First-principles data

With r2SCAN, we obtain for MgHgPb2P4 in #82 a crystallographic density D_x of 5.924 g/cm³, a nearest-neighbor distance averaged over all atoms of 2.568 Å, a cell length a of 5.988 Å, a cell length c of 11.93 Å and an average distance from Pb to its 4 nearest neighbors of 2.624 Å.
Calculations on SrNbIr2Al in #119 with HSE06 (remark: doubtful: it includes the strain energy of another functional's geometry) yield an enthalpy of formation of -0.62 eV atom⁻¹.
Calculations on Hg3ZnTe4 in #121 with GAM (remark: without LO-TO splitting) yield a highest-frequency Γ mode without LO–TO splitting of 134 1/cm.
With r2SCAN, we obtain for W2IrPt in #65 a crystallographic density D_x of 20.81 g/cm³, a nearest-neighbor distance averaged over all atoms of 2.734 Å, a cell length a of 5.468 Å, a lattice parameter b of 8.056 Å, a cell length c of 2.735 Å and a closest interatomic contact involving tungsten of 2.734 Å.
Calculations on Pb2CdI6 in #162 (at 6 GPa) with TASK yield a computed E_g (direct) of 3.133 eV.
Calculations on TiAuCl6 in P-1 (on the lattice of ZrAuCl6) with HSE06+D3(BJ) yield a computed VBM–CBM gap of 0.85 eV.
With HSE06+D3(BJ), we obtain for CuSe in #59 (on the lattice of CuTe) a density of states within about 0.2 eV of the Fermi energy of 0.427 states/eV per atom.
With HSE06, we obtain for YInO3 in #62 a computed VBM–CBM gap of 4.30 eV. In experiments on YInO3 (P63cm), the band gap is 3.8 eV (powder, diffuse reflectance edge).
Calculations on ZrTiS6 in #6 with r²SCAN+D3(BJ) yield a wavenumber of the lowest-lying optical phonon at the Brillouin zone centre (negative if imaginary) of 67.39 1/cm.
With DD-RSH-CAM, we obtain for ThO2 in Fm-3m (at 6 GPa) a computed E_g (direct) of 7.514 eV. Measurements on ThO2 (fluorite (cubic), Fm-3m) at ambient pressure find a band gap of 5.4 eV (single crystal, spectroscopic ellipsometry).
Calculations on Cs2PtCl2Br2 in #25 (-3% biaxial strain in the (001) plane, other dimensions held) with PET-OMAD-S (machine-learned potential) yield a wavenumber of the lowest-lying optical phonon at the Brillouin zone centre (negative if imaginary) of 52.59 1/cm.
With HISS, we obtain for Cs2GeCl5I in I4mm (+1.5% biaxial strain in the (110) plane) a computed VBM–CBM gap of 2.60 eV.
With r²SCAN+D3(BJ)-ATM, we obtain for CaMg2CdO4 in #65 (-3% biaxial strain in the (001) plane) a low-frequency dielectric constant of 25.5.
With OFR2, we obtain for Hf2NbC3 in #164 (remark: doubtful: it includes the strain energy of another functional's geometry) an enthalpy of formation of -1.02 eV atom⁻¹.
Calculations on NaTl2GaF6 in #164 with PBEsol yield an enthalpy of formation of -2.31 eV atom⁻¹.
Calculations on Pt9Al2Ga in #164 with PBEsol yield an enthalpy of formation of -0.62 eV atom⁻¹.
Calculations on Mg2BiSbO6 in #148 with LDA yield an enthalpy of formation of -1.94 eV atom⁻¹.
Calculations on Cd3STe2 in #44 with WC yield a computed VBM–CBM gap of 0.39 eV.
With PBEsol, we obtain for Pt3Cd in #123 (on the lattice of Pt3Au) a ρ(300 K) of 12.6 uOhm cm.
With PBEsol, we obtain for SrCaPI in R3m an effective mass of electrons of 0.43 m_e.
Calculations on Ag2SnGeBr6 in #146 with DD-r²SCANH yield a computed E_g (direct) of 4.529 eV.
With HSE06, we obtain for Nb2AuC in #194 a density of states within about 0.2 eV of the Fermi energy of 0.441 states/eV per atom, a G_H of 82.73 GPa, a Young's modulus (Voigt–Reuss–Hill average) of 219.3 GPa, an elastic stiffness constant C11 of 330.7 GPa, an elastic stiffness constant C12 of 130.7 GPa and an elastic stiffness constant C13 of 159.9 GPa.
Calculations on MgCd2Ge3As6 in #5 with PET-OMat-S (machine-learned potential) yield a cell volume per atom of 26.2 Å³/atom.
With PBEsol+D3(BJ), we obtain for Cu2ZnSnS4 in I-4 (-4.5% uniaxial strain along [001], other dimensions held) a computed E_g (direct) of 0.276 eV.
With PET-MAD-S 1.6 (machine-learned potential), we obtain for Hg4Se3Te in #160 (+2.4% biaxial strain in the (11-20) plane, other dimensions held) a wavenumber of the lowest-lying optical phonon at the Brillouin zone centre (negative if imaginary) of 17.95 1/cm.
Calculations on Lu2Mg in #194 with r2SCAN yield a computed VBM–CBM gap of 0.00 eV.
With r²SCAN+rVV10, we obtain for Cd3AlB8 in P6/mmm an enthalpy of formation of 0.33 eV atom⁻¹.
Calculations on Rb2HgGeSe4 in #121 (-1% biaxial strain in the (100) plane) with rSCAN yield a computed VBM–CBM gap of 1.87 eV.
Calculations on Rh2NiZn4 in #139 with optB86b-vdW yield an enthalpy of formation of -0.30 eV atom⁻¹.
With PET-OMat-S (machine-learned potential), we obtain for tetragonal SiS2 in #122 (+0.8% biaxial strain in the (001) plane) a cell volume per atom of 23.4 Å³/atom. In the lab, unstrained SiS2 (I-42d) shows a volume of 21.34 Å³/atom (diffraction).
Calculations on C in #227 (+2.4% biaxial strain in the (110) plane, other dimensions held) with AIREBO (force field) yield an energy difference ΔE with respect to the unstrained lattice of 25.50 meV atom⁻¹ and a mean in-plane stress σ_∥ (positive = tensile) of 28.34 GPa.
Calculations on ecandrewsite (ZnTiO3) with HSE06 yield a computed VBM–CBM gap of 4.77 eV. Experiment gives it a band gap of 3.1 eV.